Formula, Space group, System, Functional, Remark, Result, lab value
CaO₂, Immm, at p = 5 GPa, r²SCAN, -, lattice constant a 3.964 Å; length of lattice vector b 4.102 Å; c lattice constant 4.521 Å; calculated density 3.256 g/cm^3; mean nearest-neighbour distance 1.787 Å; minimum distance from Ca to its nearest neighbors 2.372 Å, CaO2 (I4/mmm) at ambient pressure: density 3.23 g/cm³
In2GaAl2P5, I-4m2, +1.5% shear strain between [110] and [001], GGA-PBEsol, -, static dielectric constant 12.3, -
Ta₅Fe, P4/mmm, +1.2% isotropic strain within the (100) plane, EAM (force field), -, lowest optical phonon frequency at Γ (imaginary shown as negative) 64.06 cm^-1, -
ordered Mg₀.₈₇₅Hg₀.₁₂₅O, Pmmm, -, r²SCAN, doubtful, hole effective mass (harmonic mean over directions) 0.924 m_0, -
BaPdSnSi₂, I4mm, -, GGA-PBEsol, -, "near-Fermi-level density of states (DOS, window half-width ≈ 0.2 eV) 0.354 states/eV per atom", -
GaAl₃BAs₅, R3m, -0.75% isotropic strain within the (0001) plane, HSE, -, perpendicular strain ε⊥ along the (0001) normal 0.341 %, -
Au, -, +1% uniaxial deformation along [110], EAM (force field), -, mean atomic volume 17.9 Å³ per atom, unstrained Au (Fm-3m): volume 16.96 Å³/atom (diffraction)
KAuSe, Cmcm, -, GGA-PBEsol, -, calculated lowest direct band-gap energy E_dir 2.046 eV, -
Zr₂As, I4/mmm, at p = 8 GPa, HSE, -, calculated E_gap 0.00 eV, -
TiCuGe, P4/nmm, -, r²SCAN, -, calculated density 7.049 g/cm^3; mean nearest-neighbour distance 2.509 Å; lattice constant a 3.632 Å; c lattice constant 6.575 Å; ⟨d⟩ from the Ti site to its 9 NNs 2.770 Å, -
Nb₂PtNi, P4/mmm, -, DFT-LDA, -, calculated E_gap 0.00 eV, -
BaMg₃O₄, Cmmm, -, rev-vdW-DF2, -, effective mass of electrons 0.30 m_0, -
SrLuO4, Cm, -, WC, -, E_form -2.46 eV per atom, -
CsCoS₂, Immm, -3.6% uniaxial deformation along [001], HSE, -, net magnetization 1.00 μB/atom, -
PtPbF₆, R3̄, -, GGA-PBEsol, -, elastic tensor component C13 11.49 GPa; elastic tensor component C33 33.08 GPa; elastic tensor component C44 19.76 GPa; Hill-averaged Poisson ratio 0.190; aggregate compressional wave velocity VP 1.901 km s⁻¹; transverse wave speed cT in a polycrystalline solid 1.176 km s⁻¹, -
GaAlSe₃, Cc, -, HSE, -, E_form -0.84 eV per atom, -
CaNi₂InZn₂, P3̄m1, -, vdW-DF2, -, lowest optical phonon frequency at Γ (imaginary shown as negative) 56.19 cm^-1, -
InBiO₂, P6₃/mmc, -, DFT-LDA, -, lowest optical phonon frequency at Γ (imaginary shown as negative) 33.05 cm^-1, -
RhRu, Pm3̄m, -, HSE, -, calculated E_gap 0.00 eV, -
ordered Zn₀.₅Cd₀.₅P₂, Pc, shear strain of +4.5% between the [010] and [001] directions, MS1, -, strain-induced change in total energy 5.811 meV atom⁻¹; shear stress 1.830 GPa, -
CsGaAsH, P3m1, -, GGA-PBEsol, -, E_form -0.38 eV per atom, -
Zn2Pb2SeS3, Pm, -, DFT-LDA, -, mean atomic volume 23.2 Å³ per atom, -
alpha-O, C2/m, at p = 3 GPa, PBEsol+D3(BJ), -, maximum site-projected spin moment 0.809 Bohr magnetons, -
Y₃AgZn₂, P4/mmm, -, AM05, -, mean atomic volume 22.2 Å³ per atom, -
ordered InGa₀.₅Al₀.₅O₃, P6̄m2, +2.4% isotropic strain within the (0001) plane, DFT-LDA, -, calculated E_gap 1.57 eV, -
TeSe₂, C2, +0.8% uniaxial deformation along [010], optPBE-vdW, doubtful: it relaxed to a cell whose proportions differ from the given one's by over 8%, strain-induced change in total energy 0.068 meV atom⁻¹; tension-positive uniaxial stress 0.117 GPa, -
Hf₂Zn₃Ga, Pmm2, -, BLYP, -, mean atomic volume 17.3 Å³ per atom, -
K₃P, P6₃/mmc, +3.6% isotropic strain within the (0001) plane, GGA-PBEsol, without LO-TO splitting, highest optical phonon frequency at Γ 180 cm^-1, -
ordered K₃Au₂Br₀.₅Cl₀.₅, I4/mmm, -, r²SCAN, -, highest Γ-point phonon frequency of the simulation cell 152.4 cm^-1, -
CaIrCuSi₂, I4̄m2, -, HSE, -, "near-Fermi-level density of states (DOS, window half-width ≈ 0.2 eV) 0.313 states/eV per atom; shear modulus (VRH average) 59.78 GPa; VRH Young's modulus 154.3 GPa; elastic tensor component C11 207.6 GPa; elastic tensor component C12 72.05 GPa; elastic tensor component C13 86.66 GPa", -
Ca₂ZnY, P4mm, -, TPSS, -, mean atomic volume 31.0 Å³ per atom, -
Y3ZnIn2Al3, P-62m, -, SevenNet-l3i5 (machine-learned potential), -, elastic tensor component C44 30.98 GPa; Hill-averaged Poisson ratio 0.346; aggregate compressional wave velocity VP 4.298 km s⁻¹; transverse wave speed cT in a polycrystalline solid 2.083 km s⁻¹; elastic-constant Debye temperature TD 247.4 K, -